DFT results

Formula & Space group & System & Theory & Remark & Result & observed \\
\hline
hcp Ag & - & - & DFT-LDA & - & volume 16.0 Å³/atom & volume = 17.81 Å³/atom (diffraction) \\
ReSSe & - & sheet & DFT (PBE) & doubtful & electronic density of states near the Fermi level (within about 0.2 eV) 1.089 states/eV per atom; maximum spin magnetic moment on a single atom 0.483 μB & - \\
Ba$_{2}$LaAg$_{5}$S$_{6}$ & C2/m & +1.2% isotropic strain within the (001) plane & DFT (PBEsol) & - & cell parameter a 13.94 Å; length of lattice vector b 4.275 Å; unit cell dimension c 10.93 Å; density 5.850 g cm⁻³; mean NN distance 2.608 Å; minimum first-shell coordination distance d$_{min}$ of Ag 2.386 Å & Ba2LaAg5S6 (C2/m): a = 13.909, b = 4.229, c = 11.213 Å (single crystal, 115 K, single-crystal X-ray diffraction, on the paper's own axes) \\
ReMn5Pt2 & Amm2 & -2.4% uniaxial strain along [001] & DFT (PBE) & - & electronic density of states near the Fermi level (within about 0.2 eV) 0.550 states/eV per atom & - \\